Simulation summary

BaIn4P2 (No. 12)
functional: PET-OMAD-S (machine-learned potential)
atomic volume: 25.8 A^3/atom

Hg2SeS (No. 115)
functional: SevenNet-0 (machine-learned potential)
atomic volume: 28.9 A^3/atom

SnSi3O8 (No. 71), -0.75% [100] uniaxial strain
functional: r2SCAN
atomic volume: 8.9 A^3/atom

BeZnHg4S2Se4 (No. 8)
functional: HSE06
atomic volume: 24.6 A^3/atom

CdBiP (No. 5)
functional: PET-OMat-S (machine-learned potential)
atomic volume: 29.0 A^3/atom

wurtzite-stannite Cu2CdGeS4
functional: HSE06
atomic volume: 20.1 A^3/atom
experiment: volume 19.85 Å³/atom (diffraction)

CuNiO2 (C2/m), spins parallel
functional: LDA+U
atomic volume: 8.7 A^3/atom

Al2Ni (No. 141)
functional: MACE-MPA-0 (machine-learned potential)
atomic volume: 14.3 A^3/atom

Hg7S2Te5 (No. 160)
functional: PET-OMAD-S (machine-learned potential)
atomic volume: 31.9 A^3/atom

Sr2Al2O5 (Immm)
functional: rigid-ion Morse (force field)
remark: doubtful: it relaxed to a cell whose proportions differ from the given one's by over 8%
atomic volume: 19.3 A^3/atom

TiPt6Sn (P4/mmm)
functional: HSE12s+SOC
atomic volume: 15.4 A^3/atom

InScGe2O7 (C2/m)
functional: PBEsol
atomic volume: 12.7 A^3/atom

PtCu3Al6 (No. 156), +1.2% equibiaxial strain in (0001)
functional: BEEF-vdW
atomic volume: 15.8 A^3/atom

C12H14N4O2 (P21/c), at 1.5 GPa
functional: rVV10
atomic volume: 8.0 A^3/atom
experiment: C12H14N4O2 (P21/c) at ambient pressure: volume 9.33 Å³/atom (288 K, diffraction)

Mn4Co2SnSi (No. 115)
functional: PBEsol
remark: doubtful
atomic volume: 11.8 A^3/atom

YInC3N6 (No. 8)
functional: PET-OMAD-S (machine-learned potential)
atomic volume: 12.0 A^3/atom

AgTi4 (No. 166)
functional: r2SCAN
atomic volume: 17.3 A^3/atom

MgLaNi4 (F-43m), +3% biaxial strain in the (001) plane
functional: r2SCAN
atomic volume: 15.1 A^3/atom

RbKNaSb (P-6m2)
functional: PBEsol
atomic volume: 38.4 A^3/atom

Fe6AlGaB (No. 174), spin polarisation off
functional: r2SCAN
atomic volume: 10.5 A^3/atom

Bi2CN2O2 (No. 164), +1.2% equibiaxial strain in (10-10)
functional: r2SCAN
atomic volume: 15.8 A^3/atom

HgZnSeTe (No. 156)
functional: Stillinger-Weber (force field)
atomic volume: 28.0 A^3/atom

Mn5Fe (No. 8), -1.6% equibiaxial strain in (100)
functional: PBEsol
atomic volume: 10.0 A^3/atom

In7PAs2Sb4 (No. 160)
functional: PET-OMAD-S (machine-learned potential)
atomic volume: 31.4 A^3/atom